DFT results

According to DFT-HSE06, wolframite-type MgWO4 (space group P2/c) has a computed smallest direct band-gap energy Eg,dir of 4.93 eV. In the lab, it shows a band gap of 4.95 eV (77 K, excitation threshold of thermally stimulated luminescence).
According to DFT-r2SCAN, SrAg2Sn2 (space group I4/mmm) has a formation energy from the elements of -0.38 eV/atom.
According to r2SCAN+rVV10, the neutral Te vacancy in HgMg₃Te₄ (space group P4̄3m) (μ_Te at the Te-rich limit) has an E_form of 2.62 eV.
At the G0W0 from r2SCAN (with r2SCAN's spin-orbit coupling added) level, Cd5Te4S (space group R3m) shows a smallest direct bandgap in single-shot GW (G₀W₀) with spin–orbit effects of 1.11 eV and a computed ΔEg (direct minus fundamental, SOC-corrected G0W0) of 0.00 eV.